Calculated properties

Crystal	Space group	Case	observed	Theory	Remark	Result
ilmenite-type ZnSnO3	R-3	-	-	GGA-PBEsol	-	lowest zone-centre optic mode frequency (negative when imaginary) 115.3 cm-1
ordered W0.125Mo0.875N	P3m1	-	-	WC	doubtful: it includes the strain energy of another functional's geometry	enthalpy of formation -0.6 eV atom⁻¹
W3S4Se2	-	2D sheet, ε_biax = +4.5% in plane	-	GGA-PBEsol	doubtful	ionization potential (IP) 5.1 eV
HfSi3C2Ge2	P3m1	-	-	PET-OMat-S (machine-learned potential)	without LO-TO splitting	top zone-centre optical mode 708 cm-1
Ti2CO2	I-4m2	-	-	PBE+D3(BJ)	without LO-TO splitting	top zone-centre optical mode 723 cm-1
InGa2BN4	P3m1	-	-	r²SCAN+rVV10	-	V/N 10 Å^3/atom
15R-ZnS	R3m	-1% biaxial strain in the (0001) plane	unstrained ZnS (15-layer polytype, R3m): volume = 19.85 Å³/atom (diffraction)	PET-OMAD-S (machine-learned potential)	-	V/N 19 Å^3/atom
TaBiS4	Cmmm	-	-	MACE-MPA-0 (machine-learned potential)	without LO-TO splitting	top zone-centre optical mode 363 cm-1